Calculated properties

r2SCAN run on neodymium scandium germanide Nd2ScGe2 [#127] finished: volume = 24.8 Å3/atom
r²SCAN+rVV10 run on CrRuTe3 [C2/m] finished: volume = 23.1 Å3/atom
r2SCAN run on MoCoPt2 intermetallic [#12] finished: volume = 14.1 Å3/atom
r2SCAN run on sodium lithium manganese arsenide Na2LiMnAs2 [#72] finished: volume = 20.7 Å3/atom
r²SCAN+rVV10 run on silver zinc indium selenide AgZn2InSe4 [#7] finished: volume = 24.8 Å3/atom
r²SCAN+rVV10 run on ZrSiSe4 [#14] finished: volume = 26.0 Å3/atom
r2SCAN run on ruthenium germanide Ru3Ge [#4] finished: volume = 13.9 Å3/atom
r²SCAN+rVV10 run on silver ruthenium sulfide AgRuS3 [#4], no spin finished: volume = 16.7 Å3/atom
r2SCAN run on titanium technetium oxide Ti2TcO6 [#60] finished: volume = 10.5 Å3/atom
optB86b-vdW run on Re4Sb2Se11 [#1] finished: volume = 24.7 Å3/atom
r²SCAN+rVV10 run on manganese iron selenide MnFe2Se4 [#50] finished: volume = 24.5 Å3/atom
r2SCAN run on TaReB [P-62m] finished: volume = 12.5 Å3/atom
r2SCAN run on TaV4Mn intermetallic [#216] finished: volume = 14.4 Å3/atom
LAK run on ordered Ba0.5Ca0.5Si2 [#62] finished: volume = 26.5 Å3/atom
r²SCAN+rVV10 run on GeSeS [#81] finished: volume = 25.1 Å3/atom
r2SCAN run on CrFeNi2 intermetallic [#2] finished: volume = 11.6 Å3/atom
r2SCAN run on silver copper oxide Ag4Cu5O10 [#2] finished: volume = 12.2 Å3/atom
r²SCAN+U run on nickel gallium oxide Ni2Ga2O5 [#51] finished: volume = 10.0 Å3/atom
r2SCAN run on Heusler Co2MnSb [Fm-3m] finished: volume = 13.3 Å3/atom
r²SCAN+rVV10 run on CuZnCoFeS4 [#7] finished: volume = 18.2 Å3/atom
r2SCAN run on MnGa2Al intermetallic [#2] finished: volume = 15.0 Å3/atom
r²SCAN+U run on VO2 [Pbcn] finished: volume = 9.8 Å3/atom; vs lab value: VO2 (P21/c): volume = 9.79 Å³/atom (diffraction)
HSE06 run on cesium uranate (Cs2UO4) [#139] finished: volume = 20.9 Å3/atom
r²SCANh run on strontium iron vanadium oxide SrFe4V2O12 [#160] finished: volume = 12.5 Å3/atom
PBEsol run on nickel ruthenium antimonide Ni3RuSb3 [#4] finished: volume = 16.1 Å3/atom
r2SCAN run on KBaNbMoO6 [#215] finished: volume = 13.0 Å3/atom
r²SCAN+rVV10 run on ZnAl2GeSe6 [#81] finished: volume = 24.5 Å3/atom
r²SCAN+rVV10 run on zinc-blende magnesium sulfide finished: volume = 22.5 Å3/atom; vs lab value: MgS (Fm-3m): volume = 17.61 Å³/atom (diffraction)
r2SCAN run on copper aluminum disulfide (CuAlS2) [#26] finished: volume = 18.4 Å3/atom; vs lab value: CuAlS2 (I-42d): volume = 18.38 Å³/atom (diffraction)
r²SCAN+rVV10 run on lanthanum zinc nickel sulfide La2ZnNiS5 [#130] finished: volume = 23.3 Å3/atom
r2SCAN run on manganese gallium silicide MnGa2Si3 [#65] finished: volume = 17.6 Å3/atom
r²SCAN+rVV10 run on Ga2O(CN2)2 [#136] finished: volume = 13.9 Å3/atom